{"formula": "Zr2Ga", "sg": "I4/mcm", "lab value": "band gap = 0 eV (C16, a metal, no gap)", "xc": "HISS+SOC", "calculated Eg [eV]": 0.00}
{"formula": "TaTiZn4", "sg": "Pmmm", "xc": "PBEsol", "ΔEf [eV/atom]": -0.10}
{"formula": "Zr2VSi2Ge", "sg": "Cmmm", "xc": "r2SCAN", "remark": "without LO-TO splitting", "highest Γ-point phonon frequency [cm-1]": 379}
{"formula": "VMn3Sn2C2", "sg": "P3m1", "xc": "optPBE-vdW", "ΔEf [eV/atom]": -0.09}
{"formula": "lead selenide", "sg": "P6_3mc", "lab value": "PbSe (Fm-3m): volume = 28.45 Å³/atom (120 K, diffraction)", "xc": "rVV10", "V/N [Å3/atom]": 32.9}
{"formula": "Na2CdSnCl6", "sg": "R3", "xc": "HSE06", "lowest optical phonon frequency at Γ (imaginary shown as negative) [cm-1]": 68.07}
{"formula": "TlAgSe", "sg": "P4/nmm", "xc": "PBEsol", "C11 [GPa]": 52.66, "C12 [GPa]": 22.38, "C13 [GPa]": 32.75, "C33 [GPa]": 42.95, "C44 [GPa]": -1.32}
{"formula": "AuPS2", "sg": "Cm", "xc": "DD-RSH-CAM+SOC", "calculated minimum direct band gap [eV]": 1.148}
{"formula": "NbCuNi6", "sg": "Cmmm", "case": "at 8 GPa", "xc": "BEEF-vdW", "D(E) averaged from about 0.2 eV below to about 0.2 eV above EF [states/eV per atom]": 1.048}
{"formula": "TaWRe2P4", "sg": "Fmm2", "xc": "PET-OMat-S (machine-learned potential)", "V/N [Å3/atom]": 14.7}
{"formula": "BaMgC2O6", "sg": "R-3", "xc": "HSEsol", "remark": "without LO-TO splitting", "highest Γ-point phonon frequency [cm-1]": 1523}
{"formula": "Mg2ScPd3", "sg": "P4/mmm", "xc": "HSE06", "lowest optical phonon frequency at Γ (imaginary shown as negative) [cm-1]": 87.91}
{"formula": "Cs3LaIn2S6", "sg": "Cm", "xc": "PET-OMat-S (machine-learned potential)", "ΔEf [eV/atom]": -1.16}
{"formula": "MoFe3Si2", "sg": "P4/mmm", "case": "-0.8% uniaxial strain along [001]", "xc": "r2SCAN", "D(E) averaged from about 0.2 eV below to about 0.2 eV above EF [states/eV per atom]": 0.425, "energy relative to the unstrained structure [meV/atom]": 0.771, "uniaxial stress σ (positive in tension) [GPa]": -2.923}
{"formula": "AlVO4", "sg": "C2/m", "xc": "HSE12", "K0 [GPa]": 169}
{"formula": "NaBeP", "sg": "P4/nmm", "xc": "r2SCAN+D3(BJ)-ATM", "V/N [Å3/atom]": 15.4}